{"formula": "PdPt3GeSi3", "sg": "R3m, rhombohedral", "xc": "hybrid DFT (HSE06)", "theoretical bandgap energy [eV]": 0.00}
{"formula": "tetragonal U3Si", "case": "biaxial ε∥ = +0.8%, (100) plane", "xc": "DFT-PBEsol", "electronic DOS in a window of about ±0.2 eV centered on the Fermi energy [states/eV per atom]": 2.149, "strain energy per atom [meV per atom]": 2.523, "⟨σ∥⟩ (tension positive) [GPa]": 2.549}
{"formula": "WO2", "sg": "Pbcn, orthorhombic", "case": "in the unit cell of TiO2", "xc": "hybrid DFT (HSE06)", "electronic DOS in a window of about ±0.4 eV centered on the Fermi energy [states/eV per atom]": 0.152}
{"formula": "MoReS2Te2", "sg": "Cm, monoclinic", "xc": "rVV10", "formation energy per atom [eV per atom]": -0.35}
{"formula": "NiGe", "sg": "P2_13, cubic", "case": "+1% [111] uniaxial strain", "xc": "DFT (r2SCAN)", "strain energy per atom [meV per atom]": 0.550, "axial stress under uniaxial loading (tensile positive) [GPa]": 1.350}
{"formula": "In2Ga2SnO8", "sg": "C2/m, monoclinic", "xc": "hybrid DFT (HSE06)", "theoretical smallest valence-to-conduction band gap at the same k-point [eV]": 3.213}
{"formula": "Au2CuSn", "sg": "Fm-3m", "case": "at 4 GPa", "xc": "DFT (r2SCAN)", "remark": "without LO-TO splitting", "top zone-centre optical mode [cm^-1]": 132}
{"formula": "CuGeSbSe", "sg": "R3m, rhombohedral", "case": "in the unit cell of CuGeAsSe", "xc": "OFR2", "electronic DOS in a window of about ±0.2 eV centered on the Fermi energy [states/eV per atom]": 0.095}
{"formula": "WFeB2", "sg": "Pnma, orthorhombic", "case": "+2% [001] uniaxial strain", "xc": "DFT-PBEsol", "electronic DOS in a window of about ±0.4 eV centered on the Fermi energy [states/eV per atom]": 0.499, "strain energy per atom [meV per atom]": 3.396, "axial stress under uniaxial loading (tensile positive) [GPa]": 5.769}
{"formula": "PbHg4S5", "sg": "I-4m2, tetragonal", "xc": "PET-OMat-S (machine-learned potential)", "remark": "without LO-TO splitting", "top zone-centre optical mode [cm^-1]": 247}
{"formula": "Zr2RuGe2", "sg": "P4/mbm, tetragonal", "case": "-0.5% [110] uniaxial strain", "xc": "HSEsol", "theoretical bandgap energy [eV]": 0.00}
{"formula": "Cu2SiS2Te", "sg": "Imm2", "case": "on the lattice of Cu2GeS2Te", "xc": "PBE0", "theoretical smallest valence-to-conduction band gap at the same k-point [eV]": 2.514}
{"formula": "Co5Ni3Ru2", "sg": "Amm2, orthorhombic", "xc": "DFT (r2SCAN)", "electronic DOS in a window of about ±0.2 eV centered on the Fermi energy [states/eV per atom]": 1.005, "degree of spin polarisation around EF [%]": -34.30, "max. atomic spin moment ms [μB]": 1.920}
{"formula": "W2VS5Te", "sg": "P3m1, trigonal", "case": "in the unit cell of W2ZrS5Te", "xc": "r2SCAN+D3(BJ)", "net spin moment [μB per atom]": 0.12}
{"formula": "CsUF6", "sg": "R-3, rhombohedral", "xc": "DFT-PBEsol", "formation energy per atom [eV per atom]": -3.41, "measured": "formation enthalpy = -2739 kJ/mol (298.15 K, solution calorimetry)"}
{"formula": "Mg2Cd3ZnO6", "sg": "P2/m, monoclinic", "case": "-1% [010] uniaxial strain", "xc": "revTPSS", "theoretical bandgap energy [eV]": 0.21}
{"formula": "A15 V3Pd", "sg": "Pm-3n", "case": "+1.12% shear strain between [001] and [110]", "xc": "DFT (r2SCAN)", "⟨dNN⟩ [Å]": 2.459, "shortest V–X distance (X in the first shell) [Å]": 2.390, "first-shell V bond distance (max.) [Å]": 2.948}
{"formula": "TiWNbC3", "sg": "P3m1, trigonal", "xc": "MACE-MPA-0 (machine-learned potential)", "C44 [GPa]": 205.9, "Poisson's ratio (Hill)": 0.278, "polycrystalline longitudinal elastic wave velocity vl [km s⁻¹]": 7.644, "polycrystalline transverse sound velocity [km s⁻¹]": 4.241, "elastic-constant Debye temperature TD [K]": 640.0}
{"formula": "Zr4N2SbS", "sg": "P-6m2, hexagonal", "xc": "vdW-DF", "mean atomic volume [Å³/atom]": 17.0}
{"formula": "Mo3Te4", "sg": "R-3, rhombohedral", "case": "+2% [0001] uniaxial strain", "xc": "DFT (r2SCAN)", "a-axis length [Å]": 10.31, "c lattice constant [Å]": 12.15, "density [g/cm³]": 7.110, "⟨dNN⟩ [Å]": 2.715, "shortest Te–X distance (X in the first shell) [Å]": 2.738, "first-shell Te bond distance (max.) [Å]": 2.904, "measured": "unstrained Mo3Te4 (R-3): a = 10.2, c = 11.65 Å"}
{"formula": "VSnTeS2Se", "sg": "Cm, monoclinic", "xc": "DFT (LDA)", "net spin moment [μB per atom]": 0.15}
{"formula": "PbHg3Te4", "sg": "P-43m", "xc": "DFT-PBEsol", "frequency of the lowest Γ-point optical mode (negative values denote imaginary frequencies) [cm^-1]": 12.85}
{"formula": "YCo2As2", "sg": "I4/mmm, tetragonal", "xc": "PET-OMat-S (machine-learned potential)", "mean atomic volume [Å³/atom]": 15.9}
{"formula": "ordered CdS0.5Se0.5", "sg": "P3m1, trigonal", "case": "+1.12% shear, axes [11-20] and [1-100]", "xc": "DFT-PBEsol", "harmonic mean of the directional hole effective masses [m_e]": 0.242, "strain energy per atom [meV per atom]": 0.154, "shear stress [GPa]": 0.173}
{"formula": "Pb7SSe5Te", "sg": "R3m, rhombohedral", "xc": "DFT-PBEsol", "remark": "doubtful: the gap is so narrow that the bands may be inverted", "harmonic mean of the directional hole effective masses [m_e]": 0.099}
{"formula": "Y6In3O2", "sg": "I4/mmm, tetragonal", "xc": "MACE-MPA-0 (machine-learned potential)", "mean atomic volume [Å³/atom]": 24.8}
{"formula": "Co2N", "sg": "Pnnm, orthorhombic", "xc": "AM05", "electronic DOS in a window of about ±0.4 eV centered on the Fermi energy [states/eV per atom]": 0.873}
{"formula": "KBiSn2O6", "sg": "R3", "xc": "DFT-PBEsol", "Hill shear modulus [GPa]": 65.34, "E_VRH [GPa]": 166.9, "C11 [GPa]": 232.6, "C12 [GPa]": 111.3, "C13 [GPa]": 67.66}
{"formula": "CuAgNiSn2", "sg": "P3m1, trigonal", "xc": "MACE-MPA-0 (machine-learned potential)", "frequency of the lowest Γ-point optical mode (negative values denote imaginary frequencies) [cm^-1]": 74.84}
{"formula": "Ti3GeO", "sg": "Pm-3m, cubic", "xc": "optB88-vdW", "remark": "doubtful: it includes the strain energy of another functional's geometry", "formation energy per atom [eV per atom]": -1.35}
{"formula": "C6H7NO3", "sg": "P21/m", "case": "at 6 GPa", "xc": "HSE06+D3(BJ)", "theoretical smallest valence-to-conduction band gap at the same k-point [eV]": 3.963, "harmonic mean of the directional hole effective masses [m_e]": 1.612}
{"formula": "AlOBr", "sg": "Pmmn, orthorhombic", "xc": "PET-OMAD-S+D3(BJ) (machine-learned potential)", "mean atomic volume [Å³/atom]": 15.8}